DFT results

SnSiO4, (010) film, about 9 Å thick ({100} on the underlying tetragonal axes), with Se for the outermost O by HSE06 hybrid DFT → calculated band gap E_g 1.6 eV
alpha-NaVO3 by GGA-PBE → calculated band gap E_g 3.2 eV [experiment: band gap 3.1 eV (powder, 295 K, diffuse reflectance)]
CoNiAl2 [P4/mmm, tetragonal], (110) face, 6.1 Å film by DFT-LDA (remark: doubtful: it includes the strain energy of another functional's geometry) → surface energy per unit area 2.3 J m-2
ordered In0.8Ga0.2Sb0.6As0.4 [Cm, monoclinic] by r2SCAN meta-GGA → mean bond length at the As site for 4-fold coordination 2.641 Å, mean bond length at the Sb site for 4-fold coordination 2.789 Å
CsCrP2Te7 [C2, monoclinic] by HSEsol → calculated band gap E_g 0.8 eV
EuTe [Fm-3m, cubic], (001) face, 6.4 Å film by GGA-PBEsol → magnetization M 3.5 Bohr magnetons per atom
SrRuO3 [Cmcm, orthorhombic] by vdW-DF → D(E) averaged from about 0.4 eV below to about 0.4 eV above E_F 0.647 states/eV per atom
wurtzite BeO [P6_3mc, hexagonal], (10-10) face, 9.3 Å film by PBE0@PBE → calculated band gap E_g 8.0 eV [experiment: bulk BeO (P63mc): band gap 10.59 eV (ground-state structure, not zinc-blende)]